Simulation summary

Formula  Symmetry  System  Functional  Remark  Result  observed
TiSiC$_{2}$  P$\bar{4}$m2, tetragonal  +2% biaxial strain parallel to (110), zero out-of-plane strain  rSCAN  -  hole effective mass m$_{h}$* harmonically averaged over directions 1.263 m0; E$_{strained}$ − E$_{unstrained}$ 11.54 meV per atom; average in-plane normal stress (+ tensile, − compressive) 7.827 GPa  -
Rb$_{3}$AgBr$_{4}$  Pm$\bar{3}$m, cubic  -  DFT (r2SCAN)  doubtful: it includes the strain energy of another functional's geometry  heat of formation -1.59 eV per atom  -
B3 aluminum arsenide  -  under 6 GPa pressure  GFN1-xTB (tight binding)  -  cell volume per atom 20.2 Å^3/atom  AlAs (F-43m) at ambient pressure: volume = 22.67 Å³/atom (diffraction)
rock-salt HfC  Fm-3m  at 16 GPa  DFT (PBEsol)  -  lattice parameter a 4.519 angstrom; density 13.71 g/cc; mean nearest-neighbour distance 2.260 angstrom; shortest Hf–neighbor distance in the first coordination shell 2.260 angstrom; maximum first-shell Hf–neighbour separation r$_{max}$ 2.260 angstrom; change in cell volume -5.598 %  HfC (Fm-3m) at ambient pressure: a = 4.64 Å (powder, X-ray diffraction); HfC (cubic, Fm-3m) at ambient pressure: density = 12.3 g/cm³ (293 K)
MoAl$_{2}$  P6/mmm, hexagonal  -  r2SCAN+SOC  -  cell volume per atom 15.0 Å^3/atom  -
ordered InP$_{0.5}$As$_{0.5}$  R$\bar{3}$m, rhombohedral  -  DFT (PBEsol)  -  bulk modulus K 78 GPa  -
copper  Fm$\bar{3}$m, cubic  +2.25% biaxial strain parallel to (001), zero out-of-plane strain  DFT (r2SCAN)  -  intrinsic resistivity at 300 K 2.0 μΩ·cm  unstrained Cu (Fm-3m): resistivity = 1.678 μΩ cm (polycrystal, 293 K, handbook value)
RuTaAl2  I4/mmm  -  DFT (PBEsol)  -  Θ$_{D}$ (elastic) 325.2 K  -
BeCdZnTe$_{3}$  P3m1, trigonal  -  DFT (PBE)  -  C$_{13}$ 25.94 GPa; C$_{33}$ 91.06 GPa; C$_{44}$ 18.57 GPa; Poisson's ratio from the Hill-averaged bulk and shear moduli 0.292; longitudinal wave velocity of the polycrystalline aggregate 3.633 km s⁻¹; polycrystalline transverse sound velocity 1.970 km s⁻¹  -
Nb$_{3}$Ni  Pm$\bar{3}$m, cubic  -  MACE-MPA-0 (machine-learned potential)  -  cell volume per atom 16.4 Å^3/atom  -
In4SbAs3  P-43m  -  hybrid DFT (HSE06)  doubtful: it includes the strain energy of another functional's geometry  alloy formation enthalpy from the F$\bar{4}$3m parent compounds InAs and InSb 19.82 meV per atom  -
LiBaBi  P6$_{3}$/mmc, hexagonal  -  DFT (PBEsol)  -  bulk modulus K 30 GPa  -
calcium cyanamide  R$\bar{3}$m, rhombohedral  -  HSEsol  -  calculated direct band gap 5.490 eV  -
antifluorite Li2S  Fm-3m  +4.5% shear strain between [110] and [001]  revPBE  -  E$_{strained}$ − E$_{unstrained}$ 2.899 meV per atom; τ$_{shear}$ 1.253 GPa  -
D022 vanadium trialuminide  -  (001) plane strained biaxially by +2%  MACE-MPA-0 (machine-learned potential)  -  cell volume per atom 14.7 Å^3/atom  -
NbGa$_{3}$  I4/mmm, tetragonal  -  DFT (r2SCAN)  -  product of resistivity and electron mean free path along the c direction 41.37 10⁻¹⁶ Ω m²  -